Crystal  Symmetry  Case  Method  Remark  Result  lab value
SrZn2GaGe  Fmm2  -  DFT (PBEsol)  doubtful: it relaxed to a cell whose proportions differ from the given one's by over 8%  DOS within ~0.4 eV of E$_{F}$ 0.234 states/eV per atom  -
Heusler Co$_{2}$MnGa  No. 225  (111) biaxial strain, ε = -2%  DFT (PBEsol)  -  V/N 10.9 A^3/atom  -
beta-cristobalite silicon dioxide  No. 122  uniaxial strain ε = +1% along [100]  RS-DDH  -  calculated direct band gap 10.15 eV  unstrained SiO2 (P42/mnm): optical gap 8.75 eV (single crystal, 290 K, optical absorption threshold)
tetragonal yttrium iron gallium carbide YFe$_{2}$Ga$_{2}$C  No. 123  (001) biaxial strain, ε = -3%  PET-OMat-S (machine-learned potential)  -  V/N 13.2 A^3/atom  -